CdHgBr4 (P-4m2), under biaxial strain of +1.5% in the (001) plane, other dimensions fixed by PET-MAD-S 1.6+D3(BJ) (machine-learned potential) => E_strain 1.779 meV/atom, average in-plane stress (tensile positive) 0.559 GPa
In3SbP2 (I-4m2), -0.5% isotropic strain within the (110) plane by PET-OMat-S (machine-learned potential) => E_strain 0.367 meV/atom, average in-plane stress (tensile positive) -0.368 GPa
Ta2O5 (Pbam) by r2SCAN => theoretical E_gap 3.58 eV; vs measured: Ta2O5 (phase not stated): band gap = 3.9 eV
Cd2InVO6 (C2/m), +2% uniaxial strain along [001] by PBEsol => a 9.388 angstrom, lattice parameter b 5.522 angstrom, cell length c 5.514 angstrom, mass density 6.909 g/cm3, mean NN distance 1.973 angstrom, shortest In–X distance (X in the first shell) 2.154 angstrom
In2GeSiO7 (Cm), uniaxial strain ε = -0.75% along [100] by PBEsol (remark: doubtful) => hole effective mass (harmonic mean over directions) 2.148 m_e
Sb2Ge3O9, sheet by PBEsol => theoretical E_gap 4.08 eV
Cd2SnS2Se (Imm2) by PBE (remark: doubtful: it includes the strain energy of another functional's geometry) => heat of formation -0.45 eV atom⁻¹
PbSnTe2 (R-3m) by LDA => elastic stiffness constant C33 74.67 GPa, elastic stiffness constant C44 52.53 GPa, ν_VRH 0.225, longitudinal wave velocity of the polycrystalline aggregate 3.474 km/s, vt (polycrystal) 2.070 km/s, Debye temperature from elastic wave velocities 216.5 K; vs measured: Pb0.50Sn0.50Te (alloy, NaCl type, Fm-3m): Debye temperature = 181.7 K (6.8e+19 carriers per cm³, from elastic constants)
PtPdAu2 (P2/m), uniaxial strain ε = -1.5% along [100] by PET-MAD-S 1.6 (machine-learned potential) => mean atomic volume 16.2 Å3/atom
SnPbGe2 (R3m) by PET-OMAD-S (machine-learned potential) => arithmetic mean of the Voigt and Reuss shear moduli 17.73 GPa, aggregate Young's modulus Y (VRH) 46.92 GPa, elastic stiffness constant C11 71.74 GPa, elastic stiffness constant C12 33.42 GPa, elastic stiffness constant C13 27.60 GPa, elastic stiffness constant C33 77.53 GPa
SnSiO4 (P21) by SevenNet-0 (machine-learned potential) => heat of formation -2.08 eV atom⁻¹
CdZnO2 (P-4m2), +2.4% isotropic strain within the (001) plane by PBEsol => relative change in the (001) interplanar spacing -3.899 %
rock-salt vanadium(IV) carbide by SevenNet-l3i5 (machine-learned potential) => longitudinal wave velocity of the polycrystalline aggregate 9.353 km/s, vt (polycrystal) 5.104 km/s, Debye temperature from elastic wave velocities 814.5 K
zinc-blende ZnS, under biaxial strain of +1% in the (001) plane, other dimensions fixed by CHGNet 0.3.0 (machine-learned potential) => E_strain 1.398 meV/atom, average in-plane stress (tensile positive) 1.135 GPa
ScBi2GaO6 (R-3), -3% biaxial strain in the (0001) plane by PBEsol => hole effective mass (harmonic mean over directions) 1.631 m_e, E_strain 24.44 meV/atom, average in-plane stress (tensile positive) -10.56 GPa
SmSbTe (P4/nmm), shear strain of +0.75% between the [110] and [001] directions by r2SCAN => theoretical E_gap 0.00 eV
WMoS3Te (P3m1) by HSE06@PBE => theoretical minimum direct energy gap 1.867 eV
spinel zinc chromite, non-spin-polarized by PBEsol => mean atomic volume 9.6 Å3/atom; vs measured: ZnCr2O4 (Fd-3m): volume = 10.32 Å³/atom (298 K, diffraction)
Mg2Cd2TeSe3 (R3m) by PBEsol => wavenumber of the lowest-lying optical phonon at the Brillouin zone centre (negative if imaginary) 26.52 cm-1
Mg2CdFeO4 (P4/mmm) by PBE => net spin moment 0.40 Bohr magnetons per atom
ZrGeSiO6 (P2), under an applied pressure of 10 GPa by PBEsol => conduction-band effective mass 0.62 m_e
Zn4Sn2SiGeO12 (R3) by PBE+D3(BJ) => hole effective mass (harmonic mean over directions) 2.597 m_e
calcium metastannate (R-3), under an applied pressure of 6 GPa by rigid-ion Morse (force field) => mean atomic volume 12.9 Å3/atom; vs measured: CaSnO3 (R-3) at ambient pressure: volume = 13.29 Å³/atom (diffraction)
BaPbSn2O6 (Amm2) by PBEsol => mean atomic volume 13.9 Å3/atom
Ge3Si3N8 (Cc), under biaxial strain of +3% in the (001) plane, other dimensions fixed by HSE06@PBE => theoretical E_gap 3.94 eV
Pd2GeSi (P21) by PBEsol => shortest Pd–X distance (X in the first shell) 2.428 angstrom, maximum first-shell Pd–neighbour separation r_max 3.146 angstrom
AuGaSSe (Cm) by r2SCAN+D3(BJ) => shortest Ga–X distance (X in the first shell) 2.326 angstrom, maximum first-shell Ga–neighbour separation r_max 2.539 angstrom
Nb4CP3 (P3m1) by PET-MAD-S 1.6 (machine-learned potential) => arithmetic mean of the Voigt and Reuss shear moduli 93.27 GPa, aggregate Young's modulus Y (VRH) 240.5 GPa, elastic stiffness constant C11 280.6 GPa, elastic stiffness constant C12 120.4 GPa, elastic stiffness constant C13 153.5 GPa, elastic stiffness constant C33 302.6 GPa
ZrSi5C3Ge3 (P3m1) by revPBE => density of states N(E) averaged over approximately EF ± 0.4 eV 0.303 states/eV per atom
RbCd2AsS (I-4m2) by PBE (remark: without LO-TO splitting) => highest Γ-point phonon frequency 286 cm-1
lead monosulfide, atomically thin sheet by HSE06 => E_vac − E_CBM 2.50 eV
CoCu2 (I4/mmm), shear strain of +1.2% between the [001] and [100] directions by PBEsol => density of states N(E) averaged over approximately EF ± 0.2 eV 0.824 states/eV per atom, avg. Fermi velocity vF 3.539 10⁵ m/s, spin polarisation of the electronic states near the Fermi level -61.66 %, maximum spin magnetic moment on a single atom 1.575 μ_B, E_strain 0.532 meV/atom, τ 1.275 GPa